First-principles data

LaTaO4 (Cmc21) by MACE-MPA-0 (machine-learned potential) -> volume 14.1 Å^3/atom; vs observed: volume 13.61 Å³/atom (diffraction)
cubic Ba2TiSnO6 (Fm-3m, cubic) by PBE+U -> volume 14.0 Å^3/atom
cubic RuRhAgAl (F-43m, cubic) by PET-OMat-S (machine-learned potential) -> volume 14.8 Å^3/atom
trigonal K2TiF6 (dipotassium hexafluorotitanate) (P-3m1, trigonal) by AM05 -> volume 15.2 Å^3/atom; vs observed: volume 14.63 Å³/atom (diffraction)
rhombohedral MgIn (R-3m, rhombohedral) by DFT (LDA) -> volume 22.1 Å^3/atom; vs observed: MgIn (P4/mmm): volume 23.03 Å³/atom (diffraction)
monoclinic In2GaAlAsP3 (Cm, monoclinic) by DFT-PBEsol -> volume 23.3 Å^3/atom
A15 Ta3Ge by MACE-MPA-0 (machine-learned potential) -> volume 16.7 Å^3/atom
In4PSbAs2 (Pmm2) by DFT-PBE -> volume 30.7 Å^3/atom
Ag2ZnSnO4 (C2/m) by MACE-MPA-0 (machine-learned potential) -> volume 14.2 Å^3/atom
hexagonal Mg4AsBr5 (P-62m, hexagonal) by DFT (LDA) -> volume 27.5 Å^3/atom
rhombohedral ordered TlCl0.5Br0.5 (R-3m, rhombohedral) by PET-MAD-S 1.6 (machine-learned potential) -> volume 35.2 Å^3/atom
rhombohedral Cr2Te3 (dichromium tritelluride) (R-3, rhombohedral) by DFT-PBEsol -> volume 23.7 Å^3/atom; vs observed: Cr2Te3 (P-31c): volume 24.27 Å³/atom (diffraction)